First-principles data

Formula	Symmetry	Case	Functional	Remark	top zone-centre optical mode [cm^-1]	experiment
potassium yttrium telluride KYTe2	No. 166	-	PET-OMAD-S (machine-learned potential)	without LO-TO splitting	183	-
LaIn3 intermetallic	No. 221	-	PBE	without LO-TO splitting	139	-
thallium bismuth sulfide TlBiS2	No. 166	pressure: 4 GPa	PET-OMAD-S (machine-learned potential)	without LO-TO splitting	248	-
antifluorite Li2S	Fm-3m	-	revPBE	without LO-TO splitting	388	highest zone-centre phonon 373 cm⁻¹ (powder, Raman spectroscopy)
YCu2In	Fm-3m	on the lattice of YAg2In	PBEsol	without LO-TO splitting	145	-
SbGa3P4	No. 121	-	PET-OMat-S (machine-learned potential)	without LO-TO splitting	349	-
CdSnSeTe	No. 156	-	PBEsol	without LO-TO splitting	155	-
CaMg2Sb2	P-3m1	at 3 GPa	PBEsol	without LO-TO splitting	259	-
alpha-Ti	No. 194	pressure: 6 GPa	GFN1-xTB (tight binding)	without LO-TO splitting	319	-